## Ruddlesden–Popper V2Sr3O7 (space group I4/mmm)
PBE+U results
E_form: -2.98 eV per atom

## hexagonal AlHf4N3 (space group P63/mmc)
optB88-vdW results
remark: doubtful: it includes the strain energy of another functional's geometry
E_form: -1.70 eV per atom

## monoclinic Al2GaInN4 (space group Pm)
r2SCAN results
E_form: -0.93 eV per atom

## tetragonal GeSnO2 (space group P4mm)
rev-vdW-DF2 results
E_form: -1.33 eV per atom

## orthorhombic Cr3FeC4 (space group Pmmm)
PET-OMat-S (machine-learned potential) results
E_form: 0.22 eV per atom

## orthorhombic CoPd5GeSi2 (space group Amm2)
PBE results
E_form: -0.52 eV per atom

## tetragonal Nb2ZrH4 (space group I41/a)
PBE+D2 results
remark: doubtful: it includes the strain energy of another functional's geometry
E_form: -0.42 eV per atom

## Nb2C (space group Fd-3m)
PBEsol results
E_form: -0.47 eV per atom
measured: Nb2C (Co2N type): formation enthalpy -44.5 kcal/mol (298 K)

## rhombohedral Cd3Mg2SeTe4 (space group R3m)
vdW-DF-cx results
E_form: -0.55 eV per atom

## W2SnReS8 (space group P3m1)
LDA results
remark: doubtful: it includes the strain energy of another functional's geometry
E_form: -0.56 eV per atom

## orthorhombic Nb2O5 (space group Pbam)
PBE results
E_form: -2.67 eV per atom
measured: Nb2O5 (phase not stated): formation enthalpy -463.2 kcal/mol (298 K)

## trigonal LuLaS3 (space group P3m1)
PET-OMat-S (machine-learned potential) results
E_form: -2.02 eV per atom

## hexagonal Ta2SnBa3O9 (space group P63/mmc)
AM05 results
remark: doubtful: it includes the strain energy of another functional's geometry
E_form: -2.81 eV per atom

## cubic PdO2 (space group Fm-3m)
PBE results
remark: doubtful
E_form: -0.07 eV per atom

## eta-carbide Ni2W4C
PBE results
E_form: -0.09 eV per atom

## monoclinic NbGaNa8O8 (space group C2/m)
PBE results
E_form: -1.57 eV per atom

## hexagonal SnCs2PCl (space group P-6m2)
r2SCAN results
E_form: -0.86 eV per atom

## trigonal SnGe5C2 (space group P3m1)
r2SCAN results
remark: doubtful: it includes the strain energy of another functional's geometry
E_form: 1.10 eV per atom

## α-quartz GeO2 (space group P3121)
PBEsol results
E_form: -1.54 eV per atom
measured: formation enthalpy -132.6 kcal/mol (hexagonal)

## Ge4S2SeTe (space group Pm)
rev-vdW-DF2 results
E_form: -0.24 eV per atom

## rutile WO2
LDA results
E_form: -2.31 eV per atom
measured: WO2 (P21/c): formation enthalpy -589.6 kJ/mol (298 K, Kubaschewski thermochemical tables)

## monoclinic VZn2AsO7 (space group C2/m), C2/m chemical order, 0% hetero-pairs
r2SCAN results
remark: doubtful: it includes the strain energy of another functional's geometry
E_form: -1.87 eV per atom

## rhombohedral ZnHgSeTe (space group R3m)
r2SCAN+rVV10 results
E_form: -0.40 eV per atom

## monoclinic InB2N2P (space group Cm)
rVV10 results
E_form: -0.21 eV per atom